Calculated properties

Calculations on hexagonal YSi2 with DFT-HSE06 yield a lowest zone-center optical phonon frequency (negative if imaginary) of 132.9 1/cm.
Calculations on Nb2CSb (space group P63/mmc) (cell parameters taken from Hf2CSb) with DFT-HSE06 yield a lowest zone-center optical phonon frequency (negative if imaginary) of 43.75 1/cm.
Calculations on CaLaPd2Sb2 (space group P-3m1) with PBEsol+U yield a mean density of states in a window of roughly ±0.2 eV centred on EF of 0.528 states/eV per atom.
With DFT-PBEsol, we obtain for BiRhF6 (space group R-3) a compression modulus of 22 GPa.
With PET-OMAD-S (machine-learned potential), we obtain for Ti3VC2N2 (space group P4mm) a second-order elastic constant C44 of 145.9 GPa, a Poisson's ratio (Hill) of 0.231, a longitudinal sound speed in the polycrystalline material of 9.546 km s⁻¹, a S-wave velocity of the polycrystalline material of 5.646 km s⁻¹ and a Debye temperature from elastic constants of 885.4 K.
Calculations on Ni6SnPb (space group Cmmm) with TM yield an average volume per atom of 12.8 Å^3/atom.
Calculations on MgV2O5 (space group Cmcm) with DFT-HSE06 yield a largest atomic spin magnetic moment of 0.786 μ_B.
With DFT-PBEsol, we obtain for SnGe7Si4 (space group P1) (-0.8% biaxial strain in the (001) plane) a strain energy of 1.605 meV atom⁻¹ and a ⟨σ∥⟩ (tension positive) of -1.438 GPa.
With r2SCANh, we obtain for Hg2SnSiP4 (space group I-4) an average volume per atom of 23.0 Å^3/atom.
With PET-OMat-S+D3(BJ) (machine-learned potential), we obtain for CsNaCd2As2 (space group P-3m1) (remark: doubtful: it relaxed to a cell whose proportions differ from the given one's by over 8%) a compression modulus of 30 GPa.
With DFT-PBEsol, we obtain for GdZnAsO (space group R-3m) a net magnetization of 1.75 Bohr magnetons per atom.
Calculations on MoRh (space group P2/m) (on the lattice of NbRh) with DFT-PBEsol yield a lowest zone-center optical phonon frequency (negative if imaginary) of 100.4 1/cm.
With PET-OMat-S (machine-learned potential), we obtain for InHfZn (space group I4mm) a formation energy per atom of -0.09 eV per atom.
Experiment gives ZnSnF6 (R-3) a volume of 13.55 Å³/atom (diffraction). Calculations on ZnSnF6 (space group R-3) with DFT-PBEsol yield an average volume per atom of 13.7 Å^3/atom.
Calculations on Cd2Sn2P3Sb (space group C2) (+3% isotropic strain within the (010) plane) with DFT-r2SCAN yield a lowest zone-center optical phonon frequency (negative if imaginary) of 52.48 1/cm.
Calculations on Rb3YCl6 (space group R-3) (on the lattice of Rb3YBr6) with HLE16 yield a mean clamped-ion dielectric constant of 1.932, a long-wavelength refractive index n∞ averaged over polarisation directions of 1.390 and a ne − no of 0.017.